Simulation summary

When Ag5Au4In3 (space group P3m1, #156) is calculated with DFT-r2SCAN (remark: doubtful), the density of states within about 0.4 eV of the Fermi level is 0.240 states/eV per atom. When CoPd3Si4 (space group Pm) (at 8 GPa) is calculated with DFT-PBE, the density of states within about 0.2 eV of the Fermi level is 0.279 states/eV per atom. We ran SevenNet-l3i5 (machine-learned potential) on low clinoenstatite MgO3Si (-0.8% biaxial strain parallel to (010)) and found that its energy relative to the unstrained cell is 0.951 meV/atom and its mean in-plane stress, positive in tension is -1.776 GPa. We ran DFT-PBE on ClPZn2 (space group P-4m2, #115) and found that its density is 3.173 g/cm³, its mean distance to the nearest neighbour is 2.462 Å, its lattice constant a is 3.908 Å, its lattice constant c is 6.756 Å and its mean distance from the Zn site to its 4 nearest neighbours is 2.605 Å. When GeMn2MoO7 (space group Cm, #8) (-1% biaxial strain parallel to (001)) is calculated with PET-OMat-S (machine-learned potential), the volume is 13.6 Å³/atom. When GeMgO3 (space group I4/mcm, #140) (under 2.5 GPa pressure) is calculated with DFT-PBE, the electron effective mass is 0.30 m_e. When Ge11Si5 (space group P3m1, #156) is calculated with DFT-r2SCAN, the density is 4.467 g/cm³, the mean distance to the nearest neighbour is 2.413 Å, the lattice constant a is 3.937 Å, the lattice constant c is 26.02 Å and the mean distance from the Si site to its 4 nearest neighbours is 2.410 Å. When MoS3TeW (space group P3m1, #156) is calculated with HSE06@PBE, the calculated smallest direct gap is 1.867 eV. We ran HSE06@PBE on HfZr3O8 (space group P1) (-1.5% uniaxial strain along [001]) and found that its calculated smallest direct gap is 5.652 eV. We ran DFT-PBE on CuInO8W2 (space group P2, #3) (-1% [001] uniaxial strain) and found that its calculated band gap is 0.58 eV. When Al2B2N3P (space group Pmm2, #25) is calculated with AM05, the electron effective mass is 0.36 m_e. We ran PET-OMAD-S (machine-learned potential) on AlBGaN3 (space group P3m1, #156) and found that its volume is 9.3 Å³/atom. When Fe3Ga2Mn3 (space group C2/m, #12) (+2.4% biaxial strain parallel to (010)) is calculated with DFT-PBEsol, the lattice constant a is 8.047 Å, the lattice constant b is 3.483 Å, the lattice constant c is 7.560 Å, the density is 8.396 g/cm³, the mean distance to the nearest neighbour is 2.469 Å and the shortest distance from Fe to its first shell of neighbours is 2.470 Å. We ran PET-OMAD-S (machine-learned potential) on InN3Y2 (space group Immm, #71) (remark: without LO-TO splitting) and found that its highest zone-center phonon is 512 cm-1. We ran MACE-MPA-0 (machine-learned potential) on PbSeSn4Te4 (space group I4/mmm, #139) (-1% biaxial strain parallel to (001)) and found that its volume is 31.6 Å³/atom. When LuScF6 (space group P-3m1) is calculated with SevenNet-l3i5+D3(BJ) (machine-learned potential), the bulk modulus is 98 GPa. We ran SevenNet-0 (machine-learned potential) on Co4GeSi3 (space group R3, #146) (-0.75% biaxial strain parallel to (0001)) and found that its volume is 11.2 Å³/atom. We ran DFT-PBEsol on LuCr4Al8 (space group I4/mmm) (at 4 GPa) and found that its volume is 14.4 Å³/atom. We ran PBE+D3(BJ) on MoSeTe (space group P63mc, #186) and found that its shear modulus (Hill average) is 41.40 GPa, its Young's modulus (Hill average) is 98.71 GPa, its elastic constant C11 is 159.2 GPa, its elastic constant C12 is 34.42 GPa and its elastic constant C13 is 15.63 GPa. When GeO6Si2 (space group C2, #5) is calculated with rigid-ion Morse (force field), the volume is 13.7 Å³/atom. We ran DFT (LDA) on O6SnSr2Ti (space group P4/mmm, #123) (under 8 GPa pressure) and found that its volume is 11.8 Å³/atom. We ran DFT-PBEsol on CrLi3S4 (space group P-43m, #215) and found that its magnetic moment is 0.12 μB/atom. We ran WC on N2NbTa (space group P-6m2, #187) (+2% strain along [0001], no Poisson relaxation) and found that its density of states within about 0.2 eV of the Fermi level is 0.057 states/eV per atom. When a nanosheet of SSeSn is calculated with SCAN, the electron affinity is 5.32 eV. We ran DFT-PBEsol on Nb2O5 (space group P2/m, #10) and found that its calculated band gap is 1.67 eV. When it is measured, the band gap is 3.1 eV (monoclinic, powder, diffuse reflectance spectroscopy). When NbNiS4 (space group P-6m2, #187) is calculated with vdW-DF-cx, the density of states within about 0.2 eV of the Fermi level is 0.555 states/eV per atom. When SeTeZn2 (space group P-4m2, #115) is calculated with Stillinger-Weber (force field), the shear modulus (Hill average) is 31.72 GPa, the Young's modulus (Hill average) is 83.41 GPa, the energy relative to the R3m structure is -7.89 meV/atom, the Poisson's ratio (Hill average) is 0.315, the longitudinal speed of sound in a polycrystal is 4.637 km/s and the transverse speed of sound in a polycrystal is 2.410 km/s. When Nb2S3Se (space group P-6m2, #187) (ordered, space group P3m1, 15% unlike pairs) is calculated with PET-OMat-S (machine-learned potential) (remark: doubtful: it includes the strain energy of another functional's geometry), the energy relative to the P3m1 order with 20% unlike pairs is 4.795 meV/atom. When As4Ga5P (space group Cm, #8) is calculated with DFT-PBEsol, the volume is 22.1 Å³/atom. When K2Na3Ag3Se4 (space group Cm) is calculated with DFT-PBE, the lattice constant a is 17.63 Å, the lattice constant b is 4.639 Å, the lattice constant c is 9.802 Å, the density is 3.756 g/cm³, the mean distance to the nearest neighbour is 2.774 Å and the β of the conventional cell is 119.8 °. We ran DFT-PBE on Ru (space group Fm-3m, #225) and found that its density of states within about 0.2 eV of the Fermi level is 1.057 states/eV per atom, its mean Fermi velocity is 6.936 10⁵ m/s, its shear modulus (Hill average) is 189.5 GPa, its Young's modulus (Hill average) is 472.8 GPa, its elastic constant C11 is 479.8 GPa and its elastic constant C12 is 228.1 GPa. In experiments on Ru (P63/mmc), the shear modulus is 190.9 GPa (single crystal, 295 K) and the Young's modulus is 414 GPa (static). We ran PET-OMat-S (machine-learned potential) on FeMnPt6 (space group P4/mmm, #123) (+1.5% strain along [110], no Poisson relaxation) and found that its energy relative to the unstrained cell is 3.101 meV/atom and its uniaxial stress, positive in tension is 4.340 GPa.